Calculated properties

* LiMgPtBi in F-43m: rev-vdW-DF2 volume 18.6 Å³ per atom
* In2BiSbO8 in Immm: TPSS calculated band gap 0.00 eV
* La2Pd2PBiO2 in P4mm, under 10 GPa: HSE06 calculated band gap 0.00 eV
* InGa4N5 in R3m: HSE06 (remark: without LO-TO splitting) highest zone-center phonon frequency 747 cm⁻¹
* Ba2Al7Si in P-4m2: PET-OMat-S (machine-learned potential) (remark: without LO-TO splitting) highest zone-center phonon frequency 333 cm⁻¹
* tetragonal YC2 in I4/mmm, -2% biaxial strain in the (001) plane: WC+SOC density of states within about 0.2 eV of the Fermi level 0.259 states/eV per atom, mean Fermi velocity 9.240 10⁵ m/s
* InGaAlP3 in Cc: r2SCAN lattice constant a 6.864 Å, lattice constant b 11.90 Å, lattice constant c 6.861 Å, density 3.825 g/cm³, mean distance to the nearest neighbour 2.391 Å, β of the conventional cell 109.4 °
* stannite Cu2CdSnSe4 in I-42m: BLYP volume 27.2 Å³ per atom [experiment: volume 24.26 Å³/atom (diffraction)]
* Hf2Zr2CN in Cmmm: OFR2 density of states within about 0.2 eV of the Fermi level 0.514 states/eV per atom
* In3GaP2As2 in Amm2, +3.38% shear strain between [100] and [010]: HSE06 calculated band gap 0.73 eV
* TaNbSi in Fmmm: HSE06 volume 16.1 Å³ per atom
* ZnSnN2 in R3m: PET-MAD-S 1.6 (machine-learned potential) mean lattice thermal conductivity at 300 K 50.64 W/(m K), lattice thermal conductivity across the c axis at 300 K 57.70 W/(m K), lattice thermal conductivity along the c axis at 300 K 36.51 W/(m K), mean lattice thermal conductivity at 300 K with a single isotope of each element 61.20 W/(m K)
* ordered SrS0.5Te0.5 in R-3m: PBEsol calculated band gap 1.46 eV
* TiAu4 in I4/m, +2.4% biaxial strain parallel to (110): r2SCAN+D3(BJ)-ATM volume 17.1 Å³ per atom
* AlAsO4 in Cmcm, on the lattice of AlPO4: HSE06 calculated smallest direct gap 5.519 eV
* CoCuAl2 in Fm-3m, constrained to the IrCuAl2 lattice: HSE06 (remark: doubtful) net magnetic moment 0.40 μB per atom
* Rh2CdAu3Zn6 in I4mm: r2SCAN volume 15.1 Å³ per atom
* two-layer pseudowollastonite (CaSiO3) in C2/c, +2.4% uniaxial strain along [001], other dimensions held: rigid-ion Morse (force field) energy relative to the unstrained cell 3.218 meV/atom, uniaxial stress, positive in tension 3.117 GPa
* half-Heusler LiAlSn in F-43m: PBEsol bulk modulus 48 GPa
* Co2Cd2Ge in P-3m1: optB88-vdW volume 16.3 Å³ per atom
* Sc2ZrN in Immm: r2SCAN volume 18.4 Å³ per atom
* Sc2TiN2 in Immm, constrained to the Sc2ZrN2 lattice: PBEsol+DMFT largest lasting moment of a d shell in the paramagnet 0.236 μB, largest instantaneous moment of a d shell 1.503 μB, mass enhancement of the quasiparticles 1.185
* ordered MgS0.6Se0.4 in Cm, +2.4% biaxial strain parallel to (001): DD-PBE0 calculated smallest direct gap 4.514 eV
* LaPtSi2 in R-3m: r2SCAN resistivity times mean free path, ρλ (in the basal plane) 18.05 10⁻¹⁶ Ω m², resistivity times mean free path, ρλ (along c) 19.32 10⁻¹⁶ Ω m²
* TeSe2 in C2: rVV10 (remark: doubtful: it relaxed to a cell whose proportions differ from the given one's by over 8%) volume 29.2 Å³ per atom
* BaLaI5 in C2/c: evGW@r2SCAN calculated smallest direct gap 4.829 eV
* ZrSi3C4 in P-4m2: GFN1-xTB (tight binding) (remark: doubtful: the cell is unstable against strain in DFT) elastic constant C11 346.9 GPa, elastic constant C12 62.06 GPa, elastic constant C13 124.2 GPa, elastic constant C33 236.3 GPa, elastic constant C44 -4.93 GPa
* ordered Ga0.4Al0.6N in R3m, -1.2% biaxial strain parallel to (0001): evGW0@r2SCAN calculated band gap 4.35 eV [experiment: Ga0.4Al0.6N (alloy, P63mc): band gap 5.0 eV (film, 10 K, band-edge photoluminescence peak)]
* MnGeN2 in P6_3/mmc: PBEsol bulk modulus 177 GPa
* YInCu in I4mm: optB88-vdW calculated band gap 0.00 eV
* c-TiS2: r2SCAN shear modulus (Hill average) 34.25 GPa, Young's modulus (Hill average) 84.91 GPa, elastic constant C11 87.29 GPa, elastic constant C12 37.85 GPa, elastic constant C44 42.62 GPa, Poisson's ratio (Hill average) 0.239
* chalcopyrite MgSnSb2: PBEsol bulk modulus 39 GPa